Crystal, Symmetry, System, Theory, Result, experiment
Cs2KMnF6, Fm-3m, -, revPBE+D3, spin moment per Mn atom 3.19 μ_B, -
CsNbB₂O₆, "Pmn2₁, no. 31", with r2SCAN cell and atomic positions, CAM-B3LYP, theoretical Eg 8.00 eV, -
B1 NaI, -, -, vdW-DF3-opt2, E_f -1.29 eV atom⁻¹, formation enthalpy = -288 kJ/mol (298 K)
M'-YTaO₄, -, -, B3LYP, a-axis lattice constant 5.141 Å; lattice parameter b 5.596 Å; cell length c 5.326 Å; angle β between lattice vectors a and c 95.90 °, "a = 5.109, c = 5.296 Å (powder, synchrotron X-ray diffraction, on the paper's own axes)"